Simulation summary

Within r2SCAN+rVV10, the (213̄0) BaCu₂Al₃ surface [P6/mmm] is found to have a surface energy of 1.10 J/m2.

Within r²SCAN, the (101) Zr₄CoCu surface [P4/mcc] is found to have a surface energy of 1.80 J/m2.

Within RPBE, the (001) YRh₂Ge₂ surface [I4/mmm] is found to have an Ead of O using RPBE of -1.244 eV.

Within r²SCAN, LiLaNi [Cmcm] is found to have an average volume per atom of 23.0 Å³ per atom.

CaZn2As2 [P-3m1] was studied in r2SCANh, where its ΔHf equals -0.84 eV atom⁻¹.

BaZr(BO₃)₂ [R3̄c] was studied in r²SCAN, where its ΔHf equals -3.18 eV atom⁻¹.

Within r²SCAN, orthorhombic GdNiO₃ is found to have a calculated density of 8.17 g/cm³, an E_hull (compound itself excluded from the hull) of -66 meV per atom, an atomisation energy per atom of 5.90 eV atom⁻¹ and a N(EF) of 0.11 per eV per atom.

CdI2-type MgI₂ was studied in rev-vdW-DF2, where its average volume per atom equals 34.3 Å³ per atom. As measured, it has a volume of 34.18 Å³/atom (150 K, diffraction).

The (001) surface of Cu2FeSnSe4 [I-42m] was studied in r²SCAN (remark: may be polar), where its surface energy equals 0.83 J/m2.

Within r²SCAN, VSi₂ [Cmcm] is found to have a magnetic moment of 0.00 μB per atom.

BaBeSiO₄ [Cm] was studied in r²SCAN, where its magnetic moment equals 0.00 μB per atom.

Within the study of a defect (r2SCAN+rVV10, against HSE06's band edges), a Si-on-Se substitution (SiSe) in Ag₂In₂Se₃S [C2] is found to have an E_f(defect) at EF = (EV + EC)/2 for the most favorable chemical potentials of 4.15 eV.